Simulation summary

Crystal & Symmetry & experiment & Functional & Dimensionless e-ph coupling constant \\
\hline
rhombohedral La & R3̄m, no. 166 & La (α, P63/mmc): electron–phonon coupling constant = 0.76 & linear response in PBEsol & 1.50 \\
cubic RhIrAl₂ & Fm3̄m, no. 225 & - & linear response in PBEsol & 0.18 \\
Hf2V3Os & R-3m & - & linear response in PBEsol & 0.22 \\
orthorhombic AcTc₄Ga₂ & Cmmm, no. 65 & - & linear response in PBEsol & 0.71 \\
hexagonal RaPdHg & P6₃/mmc, no. 194 & - & linear response in PBEsol & 0.28 \\
hexagonal Sc₃CuAl₃Ge₂ & P6̄2m, no. 189 & - & linear response in PBEsol & 0.35 \\
CaRu2Si2 & I4/mmm & - & linear response in r2SCAN & 0.16 \\
delta′-NbN & P63/mmc & NbN (Fm-3m): electron–phonon coupling constant = 0.906 (by McMillan's formula) & linear response in PBEsol & 0.19 \\
Zr4CuGe & I422 & - & linear response in PBEsol & 0.69 \\
hexagonal LaNiPt₄ & P6̄m2, no. 187 & - & linear response in PBEsol & 0.42 \\
cubic Rh₃BiH & Pm3̄m, no. 221 & - & linear response in r2SCAN & 0.45 \\
cubic LiTaRu₂ & Fm3̄m, no. 225 & - & linear response in PBEsol & 0.52 \\
rhombohedral Hf₂Mo₃Zn & R3̄m, no. 166 & - & linear response in r2SCAN & 0.89 \\
InPb2Sn2 & I4/mmm & - & linear response in PBEsol & 1.43 \\
HfOs & Pm-3m & - & linear response in PBEsol & 0.08 \\
orthorhombic SrZn₂ & Imma, no. 74 & - & linear response in PBEsol & 0.47 \\